According to TASK, HgAg2I3Cl (No. 1) has a theoretical Eg^dir − Eg (TASK) of 0.00 eV.
At the r2SCAN level, KGe3TaO9 (No. 188) shows a crystal density of 4.47 g/cm^3, a ΔE vs. competing phases of 12 meV atom⁻¹ and an E_coh of 5.49 eV per atom.
According to r2SCAN+rVV10, LiYSb2 (lithium yttrium antimonide) (No. 129) has an enthalpy of formation of -0.94 eV per atom.
At the r2SCAN+rVV10 level, CoTeCl (No. 12) shows a magnetic moment of 0.00 μB per atom.
According to r2SCAN, magnesium dibromide (No. 164) has a m*_DOS,e of 0.30 m_e, a lightest principal electron mass of 0.29 m_e, a largest principal value of the conduction-band effective mass tensor of 0.35 m_e, an energy separation to the next conduction band at the CBM of 1.51 eV, a hole density-of-states effective mass (r2SCAN) of 2.11 m_e and a mh* along the lightest direction of 0.52 m_e.
According to PBE, ZrOs2 intermetallic (No. 139) has a mean atomic volume of 16.7 Å³/atom. Measurements on ZrOs2 (P63/mmc) find a volume of 16.57 Å³/atom (diffraction).
According to r2SCAN, SrNbO3 (strontium niobium oxide) (No. 127) has an enthalpy of formation of -3.10 eV per atom.
According to r2SCAN, Zr(SCN)2S (P-1) has an enthalpy of formation of -0.39 eV per atom.